First-principles data

- orthorhombic CsGaHP3O10 (Pca21, No. 29): r2SCAN shifted to the HSE06 gap refractive index in the long-wavelength limit 1.55, high-frequency relative permittivity 2.41, index of refraction at 589 nm 1.56, zero-frequency electronic birefringence Δn(0) 0.004, Δn(589 nm) 0.004, Abbe number (νd) 81
- C8H9NO3 (P-1): r2SCAN+rVV10 shifted to the HSE06 gap refractive index in the long-wavelength limit 1.79, high-frequency relative permittivity 3.20, index of refraction at 589 nm 1.86, zero-frequency electronic birefringence Δn(0) 0.451, Δn(589 nm) 0.573, Abbe number (νd) 12
- orthorhombic barium strontium cadmium arsenide BaSrCdAs2 (Cmc21, No. 36): r2SCAN+rVV10 shifted to the HSE06 gap refractive index in the long-wavelength limit 3.02, high-frequency relative permittivity 9.09, index of refraction at 589 nm 3.63, zero-frequency electronic birefringence Δn(0) 0.080, Δn(589 nm) 0.239, threshold energy for direct absorption of 1 per micrometer 1.44 eV
- orthorhombic ordered BaTe0.75Se0.25 (Pmmm, No. 47): r2SCAN+rVV10 shifted to the HSE06 gap refractive index in the long-wavelength limit 2.30, high-frequency relative permittivity 5.30, index of refraction at 589 nm 2.50, zero-frequency electronic birefringence Δn(0) 0.002, Δn(589 nm) 0.005, threshold energy for direct absorption of 1 per micrometer 2.67 eV
- triclinic C20H26CdN4O12S2 (P-1, No. 2): r2SCAN+rVV10 shifted to the HSE06 gap refractive index in the long-wavelength limit 1.74, high-frequency relative permittivity 3.03, index of refraction at 589 nm 1.78, zero-frequency electronic birefringence Δn(0) 0.333, Δn(589 nm) 0.379, Abbe number (νd) 24
- triclinic C4H5O3F3 (P-1, No. 2): r2SCAN+rVV10 shifted to the HSE06 gap refractive index in the long-wavelength limit 1.49, high-frequency relative permittivity 2.23, index of refraction at 589 nm 1.50, zero-frequency electronic birefringence Δn(0) 0.131, Δn(589 nm) 0.136, Abbe number (νd) 80
- hexagonal perovskite rubidium nickel trichloride: r2SCAN+U shifted to the HSE06 gap refractive index in the long-wavelength limit 1.74, high-frequency relative permittivity 3.02, index of refraction at 589 nm 1.77, zero-frequency electronic birefringence Δn(0) 0.033, Δn(589 nm) 0.037, Abbe number (νd) 36; vs measured: refractive index 1.693 (at 589 nm, in the basal plane, grain immersion in white light)
- beta-cupric pyrophosphate: r2SCAN shifted to the HSE06 gap refractive index in the long-wavelength limit 1.75, high-frequency relative permittivity 3.08, index of refraction at 589 nm 1.79, zero-frequency electronic birefringence Δn(0) 0.190, Δn(589 nm) 0.219, Abbe number (νd) 31